DFT results

| Compound | Space group | Case | Method | Remark | Volume [Å³ per atom] | observed |
|---|---|---|---|---|---|---|
| Sr2ZrRuO6 | P4/mbm | +2% uniaxial strain along [110] | optB88-vdW | - | 13.3 | - |
| CaMgMnO4 | Fmm2 | - | GGA-PBEsol | - | 10.8 | - |
| hexagonal NbNaSe2 | P63/mmc | - | PET-MAD-S 1.6 (machine-learned potential) | - | 20.5 | volume = 20.10 Å³/atom (diffraction) |
| rhombohedral Sn2CSi2 | R3m | - | SevenNet-0 (machine-learned potential) | - | 20.8 | - |
| trigonal Mo2W | P-3m1 | - | r²SCAN | - | 15.8 | - |
| orthorhombic Ca2Na2SbAs | Pmm2 | - | revTPSS | - | 28.2 | - |
| monoclinic silica | Cc | -4.5% uniaxial strain along [100] | PBE+D3 | - | 13.5 | unstrained SiO2 (Cc): volume = 14.74 Å³/atom (diffraction) |
| SiGe | Pm | - | GGA-PBE | - | 22.1 | - |
| cubic silver | Fm-3m | - | revPBE | - | 18.4 | volume = 17.06 Å³/atom (diffraction) |
| monoclinic In3BiSeTe5 | Cm | - | MACE-MPA-0+D3(BJ) (machine-learned potential) | - | 30.2 | - |
| monoclinic Sn3N2P2 | P21/m | - | SevenNet-0 (machine-learned potential) | doubtful: it relaxed to a cell whose proportions differ from the given one's by over 8% | 22.3 | - |
| rhombohedral Sn2NiCu3Ag2 | R3m | - | MACE-MPA-0 (machine-learned potential) | - | 16.0 | - |
| tetragonal Cu2NF | P-4m2 | - | vdW-DF-cx | - | 11.6 | - |
| trigonal W2HfN3 | P-3m1 | - | PET-OMAD-S (machine-learned potential) | - | 10.4 | - |
| hexagonal barium bromide | - | - | PET-OMat-S (machine-learned potential) | - | 35.3 | BaBr2 (Pnma): volume = 33.90 Å³/atom (diffraction) |
| hexagonal SrKCO3F | P-6m2 | +1.5% uniaxial strain along [0001] | GGA-PBEsol | - | 16.1 | unstrained SrKCO3F (P-6m2): volume = 16.07 Å³/atom (293 K, diffraction) |